- rock-salt TiN (Fm-3m), at 12 GPa: DFT-PBE volume 9.2 Å^3/atom [experiment: TiN (Fm-3m) at ambient pressure: volume 9.49 Å³/atom (diffraction)]
- YLuO3 (#194), uniaxial strain ε = -2.4% along [0001]: MACE-MPA-0 (machine-learned potential) strain energy Es 4.575 meV per atom, tension-positive uniaxial stress -4.117 GPa